Simulation summary

ScYGaN₃ [C2/c] by PBE → density 5.566 g/cm3, average nearest-neighbor distance 2.194 Å, length of lattice vector a 5.676 Å, b-axis length 9.684 Å, c-axis length 5.711 Å, lattice angle β of the conventional cell 111.0 deg
SrFe2P4O14 [P-1], +1.5% biaxial strain in the (001) plane by rSCAN (remark: not the ground state) → magnetization M 0.48 μ_B/atom
Al₂NP [P-4m2] by PBEsol → second-order elastic constant C33 161.0 GPa, second-order elastic constant C44 84.03 GPa
HfC [R3m], ε_biax = +2.4% in the (11-20) plane by PBEsol → length of lattice vector a 3.642 Å, c-axis length 92.88 Å, density 10.04 g/cm3, average nearest-neighbor distance 2.160 Å, d_min(C–first shell) 2.142 Å, distance from C to its farthest first-shell neighbor 2.206 Å [lab value: unstrained HfC (cubic, Fm-3m): density = 12.7 g/cm³]
InGaTe2, sheet by rev-vdW-DF2 → electron affinity 4.07 eV
Pb2ZrSnO6 [I4mm] by LDA → computed band-gap energy 2.14 eV
Ti2MoS4Se2, sheet, on the lattice of W2MoS4Se2 by PBEsol (remark: doubtful) → workfunction 5.99 eV
GaBSb2 [P3m1] by LDA → bulk elastic modulus 74 GPa
Ba₂Mg₃MnCd₄ [P4/nmm] by PBE → formation energy -0.11 eV/atom
Fe₃Co₈Pd [P2/m] by PET-OMat-S (machine-learned potential) → formation energy 0.02 eV/atom
Nb₂FeNiS₂ [Pm] by PBE (remark: doubtful) → length of lattice vector a 4.806 Å, b-axis length 3.572 Å, c-axis length 5.188 Å, density 6.800 g/cm3, average nearest-neighbor distance 2.326 Å, lattice angle β of the conventional cell 91.80 deg
ZrFe₆Ge₆ [P6/mmm] by LDA → magnetization M 0.78 μ_B/atom
TiTaRu₂ [P4/mmm], ε_biax = +1% in the (001) plane by r2SCAN → computed band-gap energy 0.00 eV
L12 Ni₃Pt by PBE → density 12.62 g/cm3, average nearest-neighbor distance 2.585 Å, length of lattice vector a 3.655 Å, average nearest-neighbor distance at the 12-coordinate Pt site 2.585 Å [lab value: a = 3.65 Å (L1_2)]
MnPt₃O₈ [C2/m], ε_biax = -1.5% in the (001) plane by PBE → length of lattice vector a 8.815 Å, b-axis length 6.134 Å, c-axis length 4.688 Å, density 10.06 g/cm3, average nearest-neighbor distance 1.954 Å, d_min(Pt–first shell) 2.003 Å
MgVHg₆ [P-6m2] by PET-OMat-S (machine-learned potential) (remark: doubtful: it relaxed to a cell whose proportions differ from the given one's by over 8%) → V/N 22.1 Å^3/atom
LuFeCrO4 [R3m] by PBE → magnetization M 1.07 μ_B/atom
Ge₃HfNb₂O₉ [P4mm] by rVV10 → formation energy -2.17 eV/atom
LaAgO₃ [Pm-3m] by MACE-MPA-0 (machine-learned potential) → formation energy -1.62 eV/atom
TaSTe [F-43m], at the lattice parameters of ReSTe by PBEsol → average nearest-neighbor distance 2.535 Å, average nearest-neighbor distance at the 3-coordinate Ta site 2.403 Å
ordered BaS₀.₅Te₀.₅ [R-3m], ε_biax = -1.5% in the (0001) plane by PBEsol → lowest ω_opt(Γ) (< 0 if imaginary) 73.25 1/cm
trigonal Te, ε_biax = +0.5% in the (10-10) plane by PBE+D3(BJ) → c-axis length 6.005 Å, density 6.587 g/cm3, average nearest-neighbor distance 2.917 Å, d_min(Te–first shell) 2.917 Å, distance from Te to its farthest first-shell neighbor 2.919 Å, strain component in the direction normal to (10-10) -0.587 % [lab value: unstrained Te (hexagonal, P3121): a = 4.45, c = 5.92 Å; unstrained Te (metallic, P3121): density = 6.25 g/cm³ (293 K)]
La₃Ag₃Si₂Ge [P-6], ε_biax = +1% in the (0001) plane by PBE → computed band-gap energy 0.00 eV
Pb₂MgS₂Se [P3m1] by PET-OMAD-S (machine-learned potential) (remark: without LO-TO splitting) → ω_max(Γ) 268 1/cm
PbFCl-type SrFCl by PBE → V/N 20.4 Å^3/atom [lab value: volume = 19.74 Å³/atom (diffraction)]
TaNbMo₂P₄ [Pmm2] by PET-OMat-S (machine-learned potential) → V/N 15.3 Å^3/atom
Ba₂TiSnO₆ [Fm-3m], at p = 8 GPa by PBEsol → V/N 12.7 Å^3/atom
La₂Ru₃Fe₃Si₄ [P2/m], -1.5% [010] uniaxial strain, lateral dimensions fixed by PBEsol → average nearest-neighbor distance 2.463 Å, d_min(La–first shell) 3.128 Å, distance from La to its farthest first-shell neighbor 3.572 Å
LaY₅Al₂O₁₂ [Cm], +2.25% shear deformation between [001] and [010] by r2SCAN → average nearest-neighbor distance 1.993 Å, d_min(Al–first shell) 1.760 Å, distance from Al to its farthest first-shell neighbor 1.781 Å
Zr2WVO8 [Cmmm], -1.5% biaxial strain in the (001) plane, other dimensions held by r2SCAN → average nearest-neighbor distance 1.961 Å, d_min(V–first shell) 1.992 Å, distance from V to its farthest first-shell neighbor 2.129 Å
β′-AuZn by PET-MAD-S 1.6 (machine-learned potential) (remark: without LO-TO splitting) → ω_max(Γ) 132 1/cm
CuGaS₂ [Fdd2] by PBEsol → V/N 18.3 Å^3/atom [lab value: CuGaS2 (I-42d): volume = 18.75 Å³/atom (diffraction)]